First-principles data

VMoS4 [C2/m] by rVV10 => average DOS within approximately ±0.2 eV of the Fermi level 0.565 states/eV per atom
orthorhombic CoAg2Cu [Ama2, #40], -2% strain applied along the [010] axis by PBEsol => average DOS within approximately ±0.2 eV of the Fermi level 0.724 states/eV per atom, near-E_F spin polarization -57.70 %, maximum spin magnetic moment on a single atom 1.532 μB, elastic strain energy 1.694 meV/atom, uniaxial stress (tension positive) -1.944 GPa
tetragonal Fe2CoMn2 [I4mm, #107] by PET-OMat-S (machine-learned potential) => elastic constant C44 120.5 GPa, isotropic Poisson ratio (VRH) 0.264, longitudinal sound speed in the polycrystalline material 5.711 km s⁻¹, transverse acoustic velocity v_T in polycrystalline form 3.232 km s⁻¹, Debye temperature from elastic constants 477.4 K
trigonal HgZnSeTe [P3m1, #156], +3% biaxial strain parallel to (11-20) by PET-OMat-S (machine-learned potential) => atomic volume 31.2 Å3/atom
monoclinic HfZrGe2O8 [P2, #3], sheared by +1.12% between the [010] and [001] axes by PBEsol (remark: doubtful) => hole eff. mass (directional harmonic avg.) 1.628 m_e
ε-FeSi, at a pressure of 12 GPa by GW (G0W0 from PBE) (remark: doubtful: the step to a band edge, which was taken from another method's bands, may not hold here) => calculated E_g^dir 0.195 eV; vs expt.: FeSi (cubic FeSi (B20), P213) at ambient pressure: smallest direct gap 0.07 eV (single crystal, 7 K, spectroscopic ellipsometry)
GaSbSeTe2, sheet, on the lattice of InSbSeTe2 by PBEsol => calculated E_g^dir 0.884 eV
rhombohedral TaZrSi2 [R-3m, #166], -1% biaxial strain parallel to (0001) by PBEsol => atomic volume 17.6 Å3/atom
As4SeS [Pc] by PBEsol => mean first-shell distance at the As site 2.893 Å
cubic Ba2LaNbO6 [Fm-3m, #225], in the unit cell of Ba2LuNbO6 by MACE-MPA-0 (machine-learned potential) => longitudinal sound speed in the polycrystalline material 6.610 km s⁻¹, transverse acoustic velocity v_T in polycrystalline form 3.150 km s⁻¹, Debye temperature from elastic constants 426.8 K
orthorhombic Ni3B [Pnma, #62], at a pressure of 12 GPa by LDA => atomic volume 8.5 Å3/atom; vs expt.: Ni3B (Pnma) at ambient pressure: volume 9.48 Å³/atom (293 K, diffraction)
Na2Mg2CS [P4mm], -0.75% biaxial strain in the (001) plane by SevenNet-l3i5 (machine-learned potential) => elastic strain energy 0.541 meV/atom, average in-plane stress (tensile positive) -0.662 GPa
trigonal ordered Cd0.5Zn0.5S [P3m1, #156] by PBE+D3 => compression modulus 66 GPa
monoclinic CdNiTe2 [Cm, #8] by PBEsol => Ni-site bond length averaged over the 4 nearest neighbours 2.481 Å
monoclinic AlB3N4 [Pm, #6], +2% strain along the [100] axis, no transverse cell relaxation by GLLB-SC => conduction-band effective mass 0.81 m_e
Fe4SnGe7 [Amm2] by LDA => magnetic moment per atom 0.42 μB per atom
tetragonal Sr2RuNbO6 [P4/mmm, #123], -1% strain applied along the [001] axis by PBE => calculated bandgap 0.00 eV
hexagonal Cu6GaBi [P-6m2, #187], -0.5% biaxial strain parallel to (0001) by PET-OMat-S (machine-learned potential) => elastic strain energy 0.224 meV/atom, average in-plane stress (tensile positive) -0.490 GPa
trigonal Ga2NP [P3m1, #156] by r2SCAN+D3(BJ) => crystallographic density D_x 5.173 g/cc, ⟨d_NN⟩ 2.137 Å, lattice parameter along the a axis 3.424 Å, unit cell dimension c 17.49 Å, mean first-shell distance at the Ga site 2.156 Å
rhombohedral KYF4 [R-3m, #166], sheared by +4.5% between the [0001] and [1-100] axes by PBE => elastic strain energy 2.600 meV/atom, shear stress 1.094 GPa
CdS, 2D form by PBEsol => E_vac − E_CBM 4.47 eV
rhombohedral GaAlPSb [R3m, #160] by PBE+D2 => hole eff. mass (directional harmonic avg.) 0.151 m_e
orthorhombic GaAlAsP [I2_12_12_1, #24] by PBEsol => ΔE_f -0.43 eV/atom
Zr2CoNiIn [Cmmm] by PBEsol => longest Zr–neighbour distance in the first coordination sphere 2.701 Å
trigonal ordered Ga0.5Al0.5N [P3m1, #156], -1% biaxial strain parallel to (11-20) by PBE+D3 => lowest optical-branch frequency at the BZ center (negative for an imaginary mode) 195.4 1/cm
monoclinic In2Ga2S3Se [Pm, #6] by PET-MAD-S 1.6 (machine-learned potential) => G_VRH 21.10 GPa, Young's modulus E in the Hill approximation 50.55 GPa, isotropic Poisson ratio (VRH) 0.198, longitudinal sound speed in the polycrystalline material 3.442 km s⁻¹, transverse acoustic velocity v_T in polycrystalline form 2.112 km s⁻¹, Debye temperature from elastic constants 241.0 K
TiSeTe, sheet by r2SCAN+SOC (remark: doubtful) => ionization energy 5.64 eV
cubic WS3 [Pm-3m, #221] by AM05 => average DOS within approximately ±0.2 eV of the Fermi level 0.625 states/eV per atom, Fermi-surface average of v_F 5.363 10⁵ m/s, G_VRH 43.82 GPa, Young's modulus E in the Hill approximation 115.1 GPa, elastic constant C11 234.7 GPa, elastic constant C12 36.98 GPa
TaRhIr2 [P4/mmm] by PBEsol (remark: without LO-TO splitting) => highest Γ-point phonon frequency 214 1/cm
Ru [Im-3m] by rSCAN => average DOS within approximately ±0.2 eV of the Fermi level 1.765 states/eV per atom, Fermi-surface average of v_F 4.000 10⁵ m/s
InAlAsSb [R3m], -1.5% uniaxial strain along [0001] by PBE (remark: without LO-TO splitting) => highest Γ-point phonon frequency 336 1/cm
zinc-blende AlAs [F-43m] by PET-OMat-S (machine-learned potential) => atomic volume 23.6 Å3/atom; vs expt.: volume 22.67 Å³/atom (diffraction)